Simulation summary

Task: estimate the PBE0@PBE result for the CsI₃(010) surface (#62) (film 6.8 angstroms in thickness).
Answer: ionization potential (IP) 6.8 eV

Q: What does r2SCAN meta-GGA give for the Rh2O3(II)-type Al₂O₃(100) surface (film 7.1 angstroms in thickness)?
A: The ionization potential (IP) is 6.4 eV.

Task: estimate the DFT (PBEsol) result for the In₂AlSb₃(11-20) surface (#156) (film 6.8 angstroms in thickness).
Answer: ionization potential (IP) 4.7 eV

Q: What does HSE06@PBE give for the MgHg₂Te₃(100) surface (#119) (film 9.2 angstroms in thickness)?
A: The ionization potential (IP) is 5.6 eV.

Q: What does DFT (PBE) give for the zinc blende GaN(110) surface (#216) (film 6.4 angstroms in thickness)?
A: The ionization potential (IP) is 5.8 eV.
In the lab, GaN (P63mc) shows an ionisation energy of 7.5 eV (p-type; sum of electron affinity and band gap).

Q: What does WC give for a sheet of WMoSe4 (Pmmn) (1 layer)?
A: The ionization potential (IP) is 5.2 eV.

Task: estimate the DFT (PBE) result for the (110) surface of Ba2Te3 (I41md) (7.0 Å film).
Answer: ionization potential (IP) 4.2 eV

Task: estimate the RPBE result for the hexagonal InN(10-10) surface (film 9.3 angstroms in thickness).
Answer: ionization potential (IP) 4.9 eV

Task: estimate the revPBE result for the (100) surface of TaVO5 (Pmn21) (9.4 Å film).
Answer: ionization potential (IP) 6.2 eV

Q: What does r2SCAN meta-GGA give for the ST12 Ge(001) surface (film thickness: 10.5 Å, termination: H)?
A: The ionization potential (IP) is 5.3 eV.

Task: estimate the DFT (PBE) result for the (100) surface of LaSbTe (P4/nmm) (8.7 Å film).
Answer: ionization potential (IP) 4.2 eV

Task: estimate the DFT (PBE) result for the rock salt ZnO(001) surface (film 4.3 angstroms in thickness).
Answer: ionization potential (IP) 5.3 eV
Experimentally, ZnO (P63mc) has an ionisation energy of 7.3 eV (n-type, depends on adsorbed gases).

Q: What does SCAN give for the (100) surface of Ge2Si (I-4m2) (8.0 Å film, hydrogen-capped)?
A: The ionization potential (IP) is 4.7 eV.

Q: What does PBE+D3(BJ) give for a 2D form of ordered Sn₀.₅Ge₀.₅S₂?
A: The ionization potential (IP) is 6.5 eV.

Q: What does HSE06@PBE give for the chalcopyrite MgSiN₂(110) surface (#122) (film 8.2 angstroms in thickness)?
A: The ionization potential (IP) is 6.2 eV.

Q: What does r2SCAN meta-GGA give for the (110) surface of zinc-blende AlP (F-43m) (17.4 Å film)?
A: The ionization potential (IP) is 6.0 eV.

Q: What does DFT-LDA give for the ordered Mg₀.₅Zn₀.₅O(010) surface (#26) (film 16.8 angstroms in thickness)?
A: The ionization potential (IP) is 5.4 eV.

Q: What does DFT (PBEsol) give for the rock salt AgCl(001) surface (#225) (film 10.9 angstroms in thickness)?
A: The ionization potential (IP) is 5.4 eV.
When AgCl (Fm-3m) is measured, the ionisation energy is 7.55 eV (UPS).

Task: estimate the DFT (PBEsol) result for the (100) surface of BaTe3 (P-421m) (15.8 Å film).
Answer: ionization potential (IP) 5.0 eV

Task: estimate the PBEsol+D3 result for the rhombohedral LaGaO₃(11-20) surface (film 8.3 angstroms in thickness).
Answer: ionization potential (IP) 6.2 eV

Task: estimate the DFT (PBE) result for a film with its surfaces parallel to the (11-20) planes of ordered In₀.₅Al₀.₅P (approximately 8 Å thick, {110} in cubic notation, with arsenic replacing the outermost phosphorus).
Answer: ionization potential (IP) 5.4 eV

Q: What does DFT (PBEsol) give for the SnGeSeTe(11-20) surface (#160) (film 4.2 angstroms in thickness)?
A: The ionization potential (IP) is 4.7 eV.

Task: estimate the WC result for the (001) surface of rock-salt PbTe (Fm-3m) (19.3 Å film).
Answer: ionization potential (IP) 4.6 eV
Experiment gives PbTe (Fm-3m) an ionisation energy of 5 eV (photoemission threshold).

Task: estimate the DFT (PBEsol) result for the (001) surface of reidite (ZrSiO4) (I41/a) (5.2 Å film).
Answer: ionization potential (IP) 7.4 eV

Q: What does DFT (PBE) give for the (10-10) surface of SiGe (P63mc) (13.6 Å film, hydrogen-capped)?
A: The ionization potential (IP) is 4.3 eV.

Task: estimate the PBE+rVV10L result for the SiC₃(11-20) surface (#160) (film 5.6 angstroms in thickness).
Answer: ionization potential (IP) 5.1 eV

Q: What does r2SCAN meta-GGA give for the zinc blende GaAs(110) surface (film 18.4 angstroms in thickness)?
A: The ionization potential (IP) is 5.1 eV.
Experiment gives the (110) surface of GaAs (F-43m) an ionisation energy of 5.56 eV ((110) face).

Q: What does LAK give for a 2D form of Bi₂Te₃?
A: The ionization potential (IP) is 5.6 eV.

Q: What does rVV10 give for a sheet of GeBi2Te4 (R3m) (1 layer) (remark: doubtful)?
A: The ionization potential (IP) is 4.8 eV.

Q: What does revPBE give for a film with its surfaces parallel to the (110) planes of AlN (~11 Å thick, outermost Al replaced by In)?
A: The ionization potential (IP) is 4.4 eV.

Q: What does DFT (PBEsol) give for the c-Si(111) surface (film thickness: 9.5 Å, termination: H)?
A: The ionization potential (IP) is 4.8 eV.

Task: estimate the HSEsol result for the ordered Ga₀.₅Al₀.₅P(11-20) surface (#160) (film 5.8 angstroms in thickness).
Answer: ionization potential (IP) 6.0 eV